We ran DFT-PBEsol on hexagonal molybdenum monophosphide (ε_biax = +4.5% in the (10-10) plane) (remark: without LO-TO splitting) and found that its highest zone-center phonon frequency is 372 cm⁻¹. When unstrained MoP (P-6m2) is measured, the highest zone-centre phonon is 409 cm⁻¹ (single crystal, Raman at room temperature).

When GaBSb2 (P-4m2) is calculated with DFT-PBEsol, the bulk modulus is 72 GPa.

We ran DFT-PBE on Na4BrCl3 (Pm-3m) and found that its hole mass (harmonic mean over directions) is 1.185 m_e.

We ran DFT-PBEsol on Ba2Mg4Sb3As (Cm) and found that its bulk modulus is 41 GPa.